Calculated properties

* CuScCl₄ (copper scandium chloride) (P2/m): LDA (remark: doubtful) CBM effective mass 1.82 m₀
* Al2CS (R3m), +1% uniaxial strain along [1-100]: GGA-PBEsol mean atomic volume 15.4 Å³/atom
* Co5PdGe2Si (Amm2): GGA-PBE net magnetic moment μ 0.46 Bohr magnetons per atom
* CaCu5-type YCu₅: GGA-PBEsol mean atomic volume 14.4 Å³/atom; vs observed: volume = 14.76 Å³/atom (diffraction)
* Li₂TeO₃ (lithium tellurite) (Cc), -0.5% biaxial strain in the (100) plane: GGA-PBE theoretical direct band gap 3.151 eV
* Cu2CdSnO4 (C2/m), -2% biaxial strain in the (001) plane: GGA-PBEsol E_strained − E_unstrained 8.111 meV per atom, direction-averaged in-plane stress σ_ip (positive for tension) -4.426 GPa
* GaAlNP (P3m1): PBEsol0 (remark: doubtful: the run may have ended in a false, metastable or unconverged electronic or spin state) theoretical direct band gap 0.796 eV
* GeMoN2F4 (Amm2): PET-MAD-S 1.6+D3(BJ) (machine-learned potential) E_form -1.64 eV per atom
* ordered HfSe₁.₅Te₀.₅ (Pm): LDA (remark: doubtful: it includes the strain energy of another functional's geometry) configurational energy (P21/m ordering taken as zero) 0.921 meV per atom
* Rh-Al compound RhAl₃ (Pm-3m): PET-OMat-S (machine-learned potential) isotropic shear modulus μ (Hill approximation) 50.48 GPa, aggregate Young's modulus Y (VRH) 135.1 GPa, elastic modulus C11 207.7 GPa, elastic modulus C12 104.5 GPa, elastic modulus C44 49.77 GPa, Poisson's ratio ν_H in the Hill approximation 0.338
* kappa-Fe₃AlC: PET-OMat-S (machine-learned potential) mean atomic volume 10.4 Å³/atom
* Ti₂V₂S₇Se (Pm): optB88-vdW density of states within about 0.4 eV of the Fermi energy 0.451 states/eV per atom, DOS spin polarization near E_F -11.42 %, maximum atom-resolved spin moment 0.686 Bohr magnetons